* As3 Cd2 Cs1 Mg2 [Pmmm, No. 47], aluminum at the cadmium position (Al_Cd), 1 in 8: r2SCAN+D4 calculated widest gap near the Fermi level 0.729 eV, calculated gap between filled and empty levels 0.000 eV
* Cd5 Hg3 Te8 [Cm, No. 8], copper at the mercury position (Cu_Hg) (site 1 of 3), 1 in 6: r2SCAN+D3(BJ) calculated widest gap near the Fermi level 0.453 eV, calculated gap between filled and empty levels 0.000 eV
* wurtzite ZnO [P63mc], P substituting for Zn, 1 in 24: r²SCAN calculated widest gap near the Fermi level 1.115 eV, calculated gap between filled and empty levels 0.000 eV; vs experiment: undoped ZnO (P63mc): band gap = 3.28 eV (powder, 300 K, photoluminescence)
* monoclinic fergusonite LuNbO4: HSE calculated widest gap near the Fermi level 5.306 eV, calculated gap between filled and empty levels 5.306 eV
* CaZnHf2N4 [Cmcm], Li substituting for Zn, 1 in 4: r²SCAN calculated widest gap near the Fermi level 1.042 eV, calculated gap between filled and empty levels 0.000 eV
* scheelite-type YVO4 [I41/a, No. 88], hydrogen at the oxygen position (H_O), 6.25% H: WC (remark: doubtful) calculated widest gap near the Fermi level 2.531 eV; vs experiment: undoped YVO4 (I41/amd): band gap = 3.7 eV (host lattice of activated phosphor)
* Ba4 Bi1 O1 Sb1 [I4mm, No. 107], sulfur at the antimony position (S_Sb), 1 in 5: HSE calculated widest gap near the Fermi level 1.173 eV, calculated gap between filled and empty levels 0.000 eV
* layered antiperovskite Li7O2Br3 [I4/mmm, No. 139], neutral vacancy on the bromine sublattice (V_Br) (12-fold site), 24-atom cell: r²SCAN calculated widest gap near the Fermi level 2.523 eV, calculated gap between filled and empty levels 0.733 eV